Computed values

[r2SCAN meta-GGA] CdHgZn2S4 in Cm, #8, uniaxial strain ∥ [010]: -0.75% (remark: without LO-TO splitting): highest-frequency Γ mode without LO–TO splitting = 318 cm^-1
[rVV10] ordered GaTe0.5S0.5 in P-3m1, #164, [1-100], [0001] shear strain component = +4.5% (remark: without LO-TO splitting): highest-frequency Γ mode without LO–TO splitting = 286 cm^-1
[DFT (PBEsol)] tetragonal SrTiO3 in I4/mcm, +2.4% shear strain between [110] and [001] (remark: without LO-TO splitting): highest-frequency Γ mode without LO–TO splitting = 819 cm^-1 [expt.: unstrained SrTiO3 (cubic perovskite, Pm-3m): highest zone-centre phonon 544 cm⁻¹ (single crystal, 300 K, infrared ellipsometry)]
[r2SCAN meta-GGA] KTlO2 in P63/mmc, on the lattice of KInO2 (remark: without LO-TO splitting): highest-frequency Γ mode without LO–TO splitting = 493 cm^-1
[DFT-LDA] β-MoB in Cmcm (remark: without LO-TO splitting): highest-frequency Γ mode without LO–TO splitting = 707 cm^-1
[DFT (PBEsol)] SrHfN2 in P4/nmm, #129, at the lattice parameters of BaHfN2 (remark: without LO-TO splitting): highest-frequency Γ mode without LO–TO splitting = 696 cm^-1
[HSE06 hybrid DFT] TaPd2 in Immm, -0.75% uniaxial strain along [001] (remark: without LO-TO splitting): highest-frequency Γ mode without LO–TO splitting = 213 cm^-1
[r2SCAN meta-GGA] AlBAsSb in Pmm2, #25, -0.5% (001) biaxial strain (remark: without LO-TO splitting): highest-frequency Γ mode without LO–TO splitting = 570 cm^-1
[AM05] L12 TiPd3 (remark: without LO-TO splitting): highest-frequency Γ mode without LO–TO splitting = 220 cm^-1
[PET-MAD-S 1.6 (machine-learned potential)] Ti3VAl2N2 in P3m1, #156 (remark: without LO-TO splitting): highest-frequency Γ mode without LO–TO splitting = 594 cm^-1
[PET-MAD-S 1.6 (machine-learned potential)] Sr2PdCuN in P4/mmm (remark: without LO-TO splitting): highest-frequency Γ mode without LO–TO splitting = 662 cm^-1
[PET-OMat-S (machine-learned potential)] TiMo7 in P4/mmm, #123, -1% (001) biaxial strain (remark: without LO-TO splitting): highest-frequency Γ mode without LO–TO splitting = 288 cm^-1